First-principles data

Mn<sub>7</sub>SiO<sub>12</sub> in I4<sub>1</sub>/acd by r²SCAN => formation enthalpy -2.2 eV per atom; vs measured: formation enthalpy -4261 kJ/mol (braunite, powder, 298.15 K, phase equilibrium with third-law analysis)
B27 FeB by PBE0 => formation enthalpy -0.2 eV per atom; vs measured: formation enthalpy -72.8 kJ/mol (orthorhombic, 298 K)
half-Heusler LaPdBi by BEEF-vdW => formation enthalpy -0.9 eV per atom
Sc<sub>3</sub>CrO<sub>6</sub> in R-3 by SCAN => formation enthalpy -3.6 eV per atom
PrRu4P12 in Im-3 by BEEF-vdW => formation enthalpy -0.6 eV per atom
BaGd2CuO5 in Pnma by r²SCAN => formation enthalpy -2.9 eV per atom
BaSn<sub>2</sub>S<sub>5</sub> in Pccn by r2SCAN+rVV10 => formation enthalpy -1.0 eV per atom
rock-salt NbC in Fm-3m by r²SCAN => formation enthalpy -0.6 eV per atom; vs measured: formation enthalpy -33.2 kcal/mol (298 K)
rutile MgF<sub>2</sub> by PBE+D3 => formation enthalpy -3.6 eV per atom; vs measured: formation enthalpy -1124.2 kJ/mol (298 K)
marcasite-type FeSe<sub>2</sub> in Pnnm by vdW-DF-cx => formation enthalpy -0.4 eV per atom; vs measured: formation enthalpy -109 kJ/mol (give or take 0.052, at 298 K)
monoclinic perovskite BiMnO<sub>3</sub> in C2/c by LAK => formation enthalpy -1.7 eV per atom
CsCl-type TmCd in Pm-3m by BEEF-vdW => formation enthalpy -0.3 eV per atom